rhombohedral Pb₇SSe₅Te (R3m) by PET-OMAD-S (machine-learned potential) (remark: without LO-TO splitting) -> highest-frequency Γ mode without LO–TO splitting 194 cm-1
TiAl2 (I41/amd), +1.5% biaxial strain in the (001) plane, other dimensions held by r2SCAN meta-GGA -> density of states within about 0.4 eV of the Fermi energy 0.427 states/eV per atom, energy difference ΔE with respect to the unstrained lattice 5.793 meV/atom, mean in-plane stress (negative in compression) 4.022 GPa
Zr5FeZn4 (P4/mmm) by SevenNet-l3i5 (machine-learned potential) (remark: doubtful: it relaxed to a cell whose proportions differ from the given one's by over 8%; without LO-TO splitting) -> highest-frequency Γ mode without LO–TO splitting 206 cm-1
monoclinic Al₂TeS₄ (C2/m) by DFT-LDA -> formation energy per atom -0.82 eV per atom
orthorhombic CuMnZrS₄ (Imma) by mBEEF (remark: doubtful: it includes the strain energy of another functional's geometry) -> formation energy per atom -1.08 eV per atom
cubic Cs₂KVI₆ (Fm3̄m) by TM (remark: doubtful: the average over energy may be far from the value at the Fermi level itself, and can even change the other way) -> density of states within about 0.2 eV of the Fermi energy 0.749 states/eV per atom
triclinic AgNi₃In (P1̄) by PET-OMat-S (machine-learned potential) -> K0 125 GPa
trigonal Ga₂Al₄P₅As (P3m1) by DFT (PBEsol) -> static k value 11.5
Hf4CN2 (P1), P1 order with 25% unlike pairs by optPBE-vdW -> density of states within about 0.4 eV of the Fermi energy 0.298 states/eV per atom
rhombohedral In₃Te₄ (R3̄m), [0001] axis strained uniaxially by -1.5% by TM -> density of states within about 0.2 eV of the Fermi energy 0.212 states/eV per atom
monoclinic Cr₃Te₄ by DFT (PBEsol) -> formation energy per atom -0.11 eV per atom
cubic NpCo₂ (Fd3̄m), (001) in-plane biaxial strain of +1.5% by DFT-LDA -> magnetic moment per atom 0.60 μ_B/atom
triclinic ordered CdGeP₀.₅As₀.₅Bi (P1), 67% unlike-species pairs, P1 ordering by DFT (PBEsol) -> volume per atom 28.2 A^3/atom
rhombohedral ScHf₂Fe₉ (R3̄m) by DFT (PBEsol) -> volume per atom 12.9 A^3/atom
tetragonal Ir₈Li₃ZnGe₄ (I4/mmm) by DFT (PBEsol) -> formation energy per atom -0.24 eV per atom
rhombohedral HgIn₄Sb₄Se (R3m) by PET-OMat-S (machine-learned potential) -> formation energy per atom -0.14 eV per atom
orthorhombic ordered Sn₀.₅Ge₀.₅TlP₂ (Fmm2) by rMS-RPBEl -> density of states within about 0.2 eV of the Fermi energy 0.200 states/eV per atom
monoclinic ordered NiSe₁.₅S₀.₅ (C2/m), 42% unlike-species pairs, C2/m ordering by r2SCAN+D3(BJ) -> volume per atom 17.2 A^3/atom
orthorhombic Ba₃Mg₆Pt₃Ag₂Au (Fmm2), (010) in-plane biaxial strain of -1.5% by HSE06 hybrid DFT (remark: doubtful: the average over energy may be far from the value at the Fermi level itself, and can even change the other way) -> density of states within about 0.4 eV of the Fermi energy 0.373 states/eV per atom
Sc4Pd3Au (Pm) by r2SCAN meta-GGA -> Sc-site bond length averaged over the 7 nearest neighbours 2.829 angstrom
triclinic In₂GaBNP₃ (P1), (010) in-plane biaxial strain of -1% by HSE06 hybrid DFT -> calculated lowest direct bandgap 0.761 eV, energy difference ΔE with respect to the unstrained lattice 2.429 meV/atom, mean in-plane stress (negative in compression) -2.134 GPa
trigonal Pd₃TeS₃Se₂ (P3m1) by r2SCAN+D3(BJ) -> density of states within about 0.2 eV of the Fermi energy 0.394 states/eV per atom
Cs2LaYO4 (P2/m) by DFT-LDA -> absorption edge at α = 10 μm⁻¹ 4.479 eV, reflectance R at λ = 589 nm 13.73 %, n at 589 nm 2.178, extinction coefficient κ (λ = 589 nm) 0.000, n at 193 nm 2.334, extinction coefficient κ (λ = 193 nm) 0.922
LiNaPb2Cl6 (R3), R3 order with 38% unlike pairs by PET-OMAD-S (machine-learned potential) -> formation energy per atom -1.42 eV per atom
orthorhombic TaCu₆Al₅ (Cmmm), (001) in-plane biaxial strain of +0.8% by r2SCAN+SOC -> volume per atom 13.4 A^3/atom
trigonal CaGeSeO₆ (P312) by SevenNet-l3i5 (machine-learned potential) (remark: without LO-TO splitting) -> highest-frequency Γ mode without LO–TO splitting 672 cm-1
monoclinic ordered Ba₀.₅Sr₀.₅Nb₂O₆ (P2/m) by BEEF-vdW -> electron band mass 0.86 m0
monoclinic ordered Mn₂HgSe₀.₅Te₂.₅ (Cm), lattice fixed to that of Cd₄Hg₂SeTe₅ by PBEsol+DMFT -> largest persistent d-electron local moment in the paramagnet 4.862 μB, maximum instantaneous local moment of a d shell 4.876 μB
triclinic Ag₃AuCd₂O₈ (P1̄), (010) in-plane biaxial strain of -3.6% by PET-OMAD-S (machine-learned potential) -> energy difference ΔE with respect to the unstrained lattice 18.15 meV/atom, mean in-plane stress (negative in compression) -6.726 GPa
Ag2HgSnS2Se2 (Cm) by DFT (PBEsol) -> reflectance R at λ = 589 nm 27.28 %, n at 589 nm 2.764, n at 193 nm 1.981, extinction coefficient κ (λ = 193 nm) 1.812
tetragonal ScTiN₂ (P4/mmm) by WC (remark: doubtful: it includes the strain energy of another functional's geometry) -> formation energy per atom -2.21 eV per atom
monoclinic vanadium tetrafluoride (VF₄) (P2₁/c), FM by rev-vdW-DF2 -> volume per atom 12.5 A^3/atom; vs experimental value: VF4 (P21/c): volume = 12.83 Å³/atom (diffraction)